cubic K3Bi [Fm-3m], P = 0.5 GPa; PBEsol; computed band gap Eg: 0.36 eV
zinc-blende ZnS, [001] axis strained uniaxially by -3%; GW (G₀W₀@PBE); computed band gap Eg: 3.30 eV [measured: unstrained ZnS (zincblende, F-43m): band gap = 3.54 eV (300 K, direct)]
RbLuS2 [R-3m], keeping the RbLaS2 lattice; HSE06; computed band gap Eg: 3.64 eV [measured: RbLuS2 (R-3m): band gap = 4.0 eV (doped, band edge in photoluminescence excitation)]
rock-salt CaTe [Fm-3m]; HSE06@PBE; computed band gap Eg: 2.32 eV [measured: optical gap = 4.1 eV]
TaGaN2 [P3m1]; PBEsol; computed band gap Eg: 0.00 eV
B2 NiGa [Pm-3m]; r²SCAN; computed band gap Eg: 0.00 eV
TaMoCO [P3m1]; r²SCAN; computed band gap Eg: 0.00 eV
bcc Rb, (001) biaxial strain, ε = -1.6%; WC; computed band gap Eg: 0.00 eV [measured: unstrained Rb (Im-3m): band gap = 0 eV (a metal, no gap)]
Ga3N2As [P3m1]; PBEsol; computed band gap Eg: 0.00 eV
GeC7 [P-43m]; HSE06; computed band gap Eg: 3.49 eV
zinc-blende AlP, P = 3 GPa; optB86b-vdW; computed band gap Eg: 1.55 eV [measured: AlP (F-43m) at ambient pressure: band gap = 2.45 eV (300 K)]
ordered Cd0.5Zn0.5Se [P-4m2], P = 6 GPa; HSE06@PBE; computed band gap Eg: 2.01 eV [measured: Cd0.5Zn0.5Se (alloy, F-43m) at ambient pressure: band gap = 2.1 eV (experimental value quoted from Adachi's 2009 compilation)]
CdI2 [R-3m]; HSE06; computed band gap Eg: 2.99 eV [measured: CdI2 (phase not stated): band gap = 3.1 eV (bulk)]
rutile-type SiO2; HSE06@PBE; computed band gap Eg: 7.54 eV [measured: optical gap = 8.75 eV (single crystal, 290 K, optical absorption threshold)]
B3 AlSb, P = 6 GPa; GW (G₀W₀@PBE); computed band gap Eg: 1.58 eV [measured: AlSb (zincblende, F-43m) at ambient pressure: band gap = 1.6 eV (0 K)]
CrB-type CaSi, P = 2 GPa; PBEsol; computed band gap Eg: 0.00 eV
C15 HfZn2 [Fd-3m]; RPBE; computed band gap Eg: 0.00 eV [measured: band gap = 0 eV (cubic Laves, MgCu2 type, a metal, no gap)]
half-Heusler LuPdSb [F-43m]; HSE03; computed band gap Eg: 0.29 eV
ScAs [Fm-3m], on the lattice of ScSb; PBE; computed band gap Eg: 0.00 eV [measured: unstrained ScAs (Fm-3m): band gap = 0 eV (metallic, no gap)]
ordered In0.5Al0.5P [P-4m2], keeping the GaAlP2 lattice; HSE06@PBE; computed band gap Eg: 2.05 eV [measured: In0.5Al0.5P (alloy, F-43m): smallest direct gap = 2.61 eV (film, 6e+17 carriers per cm³, p-type cladding layer in laser structure, photoreflectance)]
LiPN2 [I-42d]; HSE06@PBE; computed band gap Eg: 5.11 eV
CsBr2F [P4/mmm]; HSE06@PBE; computed band gap Eg: 3.08 eV
carobbiite (KF), P = 9 GPa; rSCAN; computed band gap Eg: 7.91 eV [measured: KF (rocksalt, Fm-3m) at ambient pressure: band gap = 10.7 eV]
TaAlN2 [P3m1]; HSE06+D3(BJ)-ATM; computed band gap Eg: 0.00 eV